Stillinger-Weber (force field) run on CdHg5SeS5 [Pm, #6] finished: bulk modulus = 65 GPa
GFN1-xTB (tight binding) run on ordered CoGe0.125Si0.875 [R3, #146] finished: bulk modulus = 192 GPa
SevenNet-l3i5 (machine-learned potential) run on Mg2Cd2Zn2SO5 [Cm, #8] finished: bulk modulus = 93 GPa
SevenNet-0 (machine-learned potential) run on Bi4Te2Se [R-3m, #166] finished: bulk modulus = 25 GPa
DFT (PBE) run on Sc3AlN4 [Pm-3m] finished: bulk modulus = 202 GPa
MACE-MPA-0 (machine-learned potential) run on La8O4SeS7 [P1, #1] finished: bulk modulus = 72 GPa
DFT (PBEsol) run on rocksalt CdS [Fm-3m, #225] finished: bulk modulus = 84 GPa [experiment: CdS (P63mc): bulk modulus 62 GPa]
PET-OMat-S (machine-learned potential) run on TiVSi2 [Immm, #71] finished: bulk modulus = 149 GPa
PET-OMat-S (machine-learned potential) run on Ga3AlP3Sb [Pmm2] finished: bulk modulus = 66 GPa
DFT (PBE) run on In3NAsSb [P3m1, #156] finished: bulk modulus = 50 GPa
MACE-MPA-0 (machine-learned potential) run on ordered HfTi2Si0.5Ge0.5O8 [I222, #23] finished: bulk modulus = 176 GPa
PBE+D3(BJ) run on ordered In0.5Ga0.5Se [R3m, #160] finished: bulk modulus = 29 GPa
EAM (force field) run on ordered Zr0.5Ti0.5Ta6 [R-3, #148] finished: bulk modulus = 177 GPa
PET-OMat-S (machine-learned potential) run on Y2Sc2In3N7 [Imm2, #44] finished: bulk modulus = 161 GPa
PET-MAD-S 1.6 (machine-learned potential) run on SnPb3Se4 [Pm-3m] finished: bulk modulus = 48 GPa
DFT (PBEsol) run on OsRuB4 [Pmm2, #25] finished: bulk modulus = 317 GPa